| Crystal | Symmetry | Case | Method | Remark | Computed band gap [eV] | lab value |
|---|---|---|---|---|---|---|
| monoclinic Sc3Ti2N4 | C2/m | - | r2SCAN | - | 0.0 | - |
| orthorhombic V11Cr | Cmmm | (010) surface, 18.8 Å slab | HSE06 | - | 0.0 | - |
| Cs3KAg2Sb2 | Pm | - | DD-PBE0 | - | 1.9 | - |
| ScIn2AlN4 | R3m | (11-20) surface, 6.3 Å film | PBEsol | - | 0.0 | - |
| HfSTe | P3m1 | sheet, 1 layer | HSE06+D3(BJ) | - | 0.5 | - |
| tetragonal Ca2Zn3 | P4/mbm | - | PBEsol | - | 0.0 | - |
| hexagonal TiPd2In | P63/mmc | (10-10) surface, 11.4 Å slab | BEEF-vdW | - | 0.0 | - |
| trigonal LaRuSbO6 | P312 | - | sX-LDA | - | 1.7 | - |
| rhombohedral BaLaNO | R3m | - | HISS | - | 2.3 | - |
| orthorhombic CaLa3Pt2 | Pmc21 | (110) surface, 4.3 Å slab | PBEsol | - | 0.0 | - |
| beta-ZrSi | Cmcm | (100) surface, 11.2 Å film | HSE06 | - | 0.0 | bulk ZrSi (phase not stated): band gap 0 eV (metallic, no gap) |
| tetragonal Mn2CoNi | I-4m2 | (100) surface, 5.2 Å slab | PBEsol | doubtful | 0.0 | - |
| hexagonal Hf2ZrNbN4 | P-6m2 | (11-20) surface, 4.6 Å slab | HISS | - | 0.0 | - |
| MgYAuAg | - | film, in (110) orientation,, t ≈ 7 Å, outermost Ag atoms replaced with In | PBEsol | - | 0.0 | - |
| ScAs | - | film, in (001) orientation,, t ≈ 14 Å, outermost Sc atoms replaced with Ti | HSE06 | - | 0.0 | - |
| monoclinic HfTa2Te6 | C2/m | - | rev-vdW-DF2 | - | 0.0 | - |
| Fe5Sn | C2/m | - | HSE06 | - | 0.0 | - |
| tetragonal Hf2ZrTiPd4Ge8 | I4mm | - | HSE06 | - | 0.0 | - |
| orthorhombic Mg2CuNiGe2 | Ibam | (010) surface, 18.5 Å slab | PBEsol | - | 0.0 | - |
| cubic WPt12 | Im-3 | - | r²SCAN+D3(BJ) | - | 0.0 | - |
| monoclinic ZrNb2Te6 | C2/m | - | HSEsol | - | 0.0 | - |
| orthorhombic ordered GaSb0.75As0.25 | Amm2 | - | WC | - | 0.0 | GaSb0.75As0.25 (alloy, F-43m): band gap 0.68 eV (polycrystal, 300 K, optical) |
| tetragonal Ti4Fe | I4/m | (101) surface, 11.0 Å slab | HSE06 | - | 0.0 | - |
| monoclinic ordered Zr0.5Ti0.5O2 | C2/m | (001) surface, 14.4 Å slab | HSE06 | - | 4.2 | bulk Zr0.5Ti0.5O2 (alloy, Pbcn): band gap 3.65 eV (diffuse reflectance at room temperature) |